Crystal & Space group & System & experiment & Functional & Cell volume per atom [Å³/atom] \\
\hline
SnPdTe3Se & #156 & +1.5% biaxial strain parallel to (0001) & - & DFT (r2SCAN) & 27.2 \\
sodium aluminum fluoride (Na3AlF6) & #139 & - & Na3AlF6 (P21/c): volume 11.79 Å³/atom (295 K, diffraction) & vdW-DF-cx & 14.6 \\
Hf-Ru compound Hf7Ru & #139 & - & - & DFT-PBEsol & 19.9 \\
perovskite KMgF3 & Pm-3m & - & volume 12.67 Å³/atom (diffraction) & DFT-PBEsol & 12.7 \\
Sr2InBi5 & I4/mmm & started as I4/mmm & - & BLYP & 35.7 \\
ordered Cd0.8Zn0.2Se0.6S0.2Te0.2 & #5 & ordered C2 structure with 50% unlike-atom pairs & - & SevenNet-l3i5 (machine-learned potential) & 28.9 \\
barium lanthanum sulfide (BaLa5S8) & #82 & - & - & PET-OMat-S (machine-learned potential) & 24.8 \\
Pt-Zn-In compound Pt2ZnIn2 & #164 & at 8 GPa & - & hybrid DFT (HSE06) & 17.7 \\
A15 V3Sn & - & ε_[111] = -3.6%, uniaxial & unstrained V3Sn (Pm-3n): volume 14.99 Å³/atom (diffraction) & r2SCAN+SOC & 15.0 \\
tungsten antimonide (WSb2) & #205 & - & - & DFT-PBEsol & 24.3 \\
TiTa2S2Se4 & #156 & - & - & rev-vdW-DF2 & 21.6 \\
ordered K0.5Na0.5Mg0.5Cd0.5Bi & #25 & - & - & DFT (r2SCAN) & 31.6 \\
mercury beryllium sulfide (HgBeS2) & #160 & - & - & PBEsol+D3(BJ) & 18.8 \\
ordered Hf0.75Ti0.25Se2 & #166 & - & - & rev-vdW-DF2 & 24.8 \\
zirconium tungsten titanium carbide (Zr2WTi2C5) & #160 & ε_[0001] = +1%, uniaxial & - & DFT (r2SCAN) & 11.4 \\
ZrNi2SiGe & #107 & - & - & DFT-PBEsol & 13.9 \\
HfCoGe & Pnma & - & - & DFT-PBEsol & 14.8 \\
chromium cobalt silicide (Cr3Co4Si) & #139 & - & - & PET-OMat-S (machine-learned potential) & 11.4 \\
strontium tantalum niobium oxide (SrTa2Nb2O11) & #8 & - & - & DFT (r2SCAN) & 15.6 \\
Hg7S2Te5 & R3m & at 0.5 GPa & - & PET-OMAD-S (machine-learned potential) & 31.5 \\
ordered RhSbSe0.25S0.75 & #146 & +3% biaxial strain parallel to (0001) & - & DFT-PBEsol & 19.1 \\
zirconium cobalt silicide (ZrCoSi) & #62 & +3% biaxial strain parallel to (100) & - & DFT (r2SCAN) & 15.2 \\
aluminum sulfide (Al3S4) & #227 & - & - & DFT (r2SCAN) & 18.0 \\
Cd2Al2Se3Te2 & P-3m1 & -3% biaxial strain in the (0001) plane & - & PET-MAD-S 1.6+D3(BJ) (machine-learned potential) & 25.8 \\